{"compound": "P2S", "space_group": "#12", "method": "r2SCAN+D3(BJ)", "highest zone-centre vibration of the computed cell [cm⁻¹]": 534.9}
{"compound": "BeZn4STe4", "space_group": "#82", "method": "r2SCAN+D3(BJ)", "lowest optical phonon at the zone centre (negative if imaginary) [cm⁻¹]": 69.78, "mean electronic relative permittivity": 7.248, "long-wavelength refractive index (mean over directions)": 2.692, "birefringence (extraordinary less ordinary index)": 0.013}
{"compound": "Lu2HfO5", "space_group": "#15", "method": "DFT-r2SCAN", "volume [Å³ per atom]": 13.6}
{"compound": "MgLaPdSi2", "space_group": "#119", "method": "HSE12+SOC", "density of states within about 0.2 eV of the Fermi level [states/eV per atom]": 0.192}
{"compound": "CuSeO3", "space_group": "P-1", "system": "at 6 GPa", "method": "r2SCAN+D4", "remark": "not the ground state", "net moment [μB per atom]": 0.20, "measured": "CuSeO3 (Pnma) at ambient pressure: saturation moment per atom 0.14 μB (powder, magnetometry)"}
{"compound": "ScCuAl2", "space_group": "#123", "method": "DFT-PBEsol", "energy of formation [eV per atom]": -0.37}
{"compound": "2H-SiC", "space_group": "#186", "system": "uniaxial [0001] strain of -1.5%", "method": "DFT-HSE06", "calculated band gap [eV]": 3.32, "measured": "unstrained SiC (2H, P63mc): band gap 3.2 eV"}
{"compound": "Sc2InTe", "space_group": "#160", "method": "DFT-r2SCAN", "calculated band gap [eV]": 0.00}